When rhombohedral copper silver boride (Cu2AgB) (No. 160) (at the lattice parameters of Pd2AgB) is calculated with vdW-DF3-opt2, the electronic density of states near the Fermi level (within about 0.2 eV) is 0.357 states/eV per atom and the average Fermi velocity is 6.865 10⁵ m/s.
When trigonal hafnium titanium tin carbide (HfTi3Sn2C6) (No. 156) is calculated with GLLB-SC, the calculated band gap Eg is 1.67 eV.
When 3R beta-CuCNS (R3m) is calculated with BLYP, the cell volume per atom is 18.7 Å3/atom. In the lab, CuCNS (Pbca) shows a volume of 16.53 Å³/atom (diffraction).
We ran PBEsol on HSE06 bands + spin-orbit coupling on KIrSe2 (R-3m) and found that its directionally averaged electron mobility at 300 K is 181.1 cm2/V·s, its 300 K electron mobility parallel to the basal plane is 225.3 cm2/V·s, its electron mobility along the c axis at 300 K is 92.73 cm2/V·s, its 300 K hole mobility μp, avg. over crystal directions is 21.22 cm2/V·s, its basal-plane μp at 300 K is 27.64 cm2/V·s and its μh along c at 300 K is 8.381 cm2/V·s.
When InBr (Cmcm) is calculated with DFT-PBEsol, the cell volume per atom is 30.3 Å3/atom. Experimentally, InBr (Cmcm) has a volume of 32.67 Å³/atom (diffraction).
When trigonal HgMn3Se3Te (No. 156) is calculated with DFT-r2SCAN (remark: not the ground state), the magnetic moment is 1.88 μ_B/atom.
When SrLaAgSSe2 (Cmcm) is calculated with DFT-PBEsol, the ε(0) is 16.3.
When rhombohedral Hg3ZnSTe3 (No. 160) (+2.4% equibiaxial strain in (11-20)) is calculated with DFT-r2SCAN, the unit-cell edge length c is 11.14 Å, the theoretical density is 7.035 g cm⁻³, the ⟨dNN⟩ is 2.610 Å, the shortest bond length from S to its first coordination sphere is 2.343 Å, the longest S bond length in the first coordination shell is 2.750 Å and the lattice strain perpendicular to the (11-20) planes is -2.155 %.